Calculated properties

## Zn2SSe in #156, +1.5% uniaxial strain along [0001]
LDA results
volume: 20 Å3/atom

## hafnium niobium carbide Hf2NbC2 in #166
r²SCAN-L results
volume: 14 Å3/atom

## CdMgAsO4F in #15
SevenNet-l3i5 (machine-learned potential) results
volume: 13 Å3/atom

## Cs2OsZnC6N6 in #225
PBEsol results
volume: 18 Å3/atom

## niobium titanium carbide NbTi2C2 in #166
PBEsol results
volume: 12 Å3/atom

## BaAg2Sn3 intermetallic in #191
PBEsol results
volume: 26 Å3/atom

## rubidium lanthanum bromide Rb3LaBr6 in #148
LDA results
volume: 40 Å3/atom

## BaIrF6 in R-3m, -0.75% biaxial strain in the (11-20) plane
r2SCAN results
volume: 15 Å3/atom
observed: unstrained BaIrF6 (R-3): volume = 14.38 Å³/atom (293 K, diffraction)

## Hf3RuIn2 intermetallic in #123
LDA results
volume: 19 Å3/atom

## PtPd6Au intermetallic in #225
r²SCAN+SOC results
volume: 15 Å3/atom

## rhodium antimonide Rh3Sb in #194
PBEsol results
volume: 15 Å3/atom

## niobium rhodium tin antimonide Nb4Rh4Sn3Sb in #215
HSE06 results
volume: 19 Å3/atom